First-principles data

Compound	Space group	System	Functional	Remark	Calculated band-gap energy [eV]	lab value
CdTe	P4₂/mnm	(101) surface, slab thickness = 11.9 Å	HSE12+SOC	-	2.2	bulk CdTe (F-43m): band gap 1.4 eV (298 K, direct)
ordered ZrSe₀.₇₅Te₁.₂₅	Pm	isolated sheet, number of layers: 1	HSE06+D3(BJ)	doubtful	0.2	-
O₂SrZn	P3₁21	(101̄0) surface, slab thickness = 11.4 Å	HSE06	-	3.4	O2SrZn (Pnma): band gap 3.95 eV (nanostructure, optical absorption edge)
BiIrSb	P2₁/c	-	HSE06	-	0.2	-